MgZn3S3Te (space group P3m1); DFT-r2SCAN; calculated E_gap: 1.0 eV
BiYO2I2 (space group P4mm, tetragonal), +3% biaxial strain in the (001) plane, other dimensions held; MS2; calculated E_gap: 1.9 eV
OsTeSe (space group Pmn2_1, orthorhombic), on the lattice of FeTeSe; GW (G0W0@HSE06); calculated E_gap: 1.1 eV
Th3Se3H3IBr2 (space group Cm, monoclinic); HISS; calculated E_gap: 3.9 eV
CsSrCO3F (space group P-6m2), -0.75% biaxial strain in the (11-20) plane; DFT-HSE06; calculated E_gap: 6.1 eV
Ag2LaZn (space group R-3m, rhombohedral); DFT-HSE06; calculated E_gap: 0.0 eV
B2 AlRh, +2% biaxial strain in the (111) plane, other dimensions held; DFT-HSE06; calculated E_gap: 0.0 eV
WNbSi (space group Pnma, orthorhombic), on the lattice of HfWSi; HISS; calculated E_gap: 0.0 eV
AgScSeTe (space group R-3m, rhombohedral), at 1.5 GPa; DD-r2SCANH; calculated E_gap: 1.7 eV
Pt5Rh (space group Cmmm, orthorhombic), +3% biaxial strain in the (010) plane; DFT-PBEsol; calculated E_gap: 0.0 eV
GaCd2CuSe4 (space group I-4, tetragonal), on the lattice of CuCd2GaS4; SCAN; calculated E_gap: 0.9 eV
AlMn (space group Cmcm, orthorhombic); SCAN+rVV10; calculated E_gap: 0.0 eV
ZnGa2STe2Se (space group P1), +1.6% biaxial strain in the (100) plane; r2SCAN0; calculated E_gap: 2.6 eV
RuTaAs (space group F-43m, cubic); DFT-HSE06; calculated E_gap: 1.3 eV
ScSbSe (space group P4/nmm); HISS+SOC; calculated E_gap: 0.0 eV
Au3Ge (space group Pm-3m); LDA (VWN); calculated E_gap: 0.0 eV
V2W2CN3 (space group Cmmm, orthorhombic), on the lattice of Ti2V2CN3; DFT-PBEsol; calculated E_gap: 0.0 eV
InCd2PN4 (space group Pmn2_1, orthorhombic); DD-RSH-CAM; calculated E_gap: 1.8 eV
Ba2ScO3 (space group Immm); r2SCAN-L; calculated E_gap: 0.0 eV
BaSbO3 (space group C2/m, monoclinic); SCAN; calculated E_gap: 1.0 eV; vs measured: BaSbO3 (breathing-distorted cubic perovskite, Fm-3m): smallest direct gap = 2.54 eV (powder, 300 K, diffuse reflectance spectroscopy)
H4SnNI3 (space group R3, rhombohedral), on the lattice of H4SnNBr3; sX-LDA; calculated E_gap: 0.0 eV
AuTlBr4 (space group C2/m), -2.25% biaxial strain in the (010) plane; r2SCAN+rVV10; calculated E_gap: 0.7 eV
TaNiCuAl (space group F-43m); DFT-HSE06; calculated E_gap: 0.0 eV
SnSe (space group P3m1), -1.2% biaxial strain in the (0001) plane; DFT-HSE06 (remark: doubtful); calculated E_gap: 0.6 eV; vs measured: unstrained SnSe (orthorhombic distorted rock salt): band gap = 0.9 eV (300 K, indirect)
Ga2SiS (space group I-42d, tetragonal); DFT-r2SCAN; calculated E_gap: 1.7 eV
Au3HfS4 (space group P-43m, cubic); DFT-HSE06; calculated E_gap: 0.0 eV
NbTaSi3C5 (space group P3m1, trigonal), at 6 GPa; HISS+SOC; calculated E_gap: 0.0 eV
La2O2BrI (space group P4mm); DFT-HSE06; calculated E_gap: 4.8 eV
Ga2Ti6C (space group P4/mmm, tetragonal), +2% uniaxial strain along [001], other dimensions held; DFT (LDA); calculated E_gap: 0.0 eV
Ga2Sr3As4 (space group C2/c, monoclinic); r2SCAN+D3(BJ); calculated E_gap: 1.1 eV
AlAgSe2 (space group P-4m2, tetragonal), +1.5% biaxial strain in the (001) plane, other dimensions held; RS-DDH; calculated E_gap: 1.7 eV; vs measured: unstrained AlAgSe2 (chalcopyrite, I-42d): band gap = 2.55 eV
Hg3SbAs2P3 (space group P31m, trigonal); r2SCAN+D3(BJ); calculated E_gap: 0.4 eV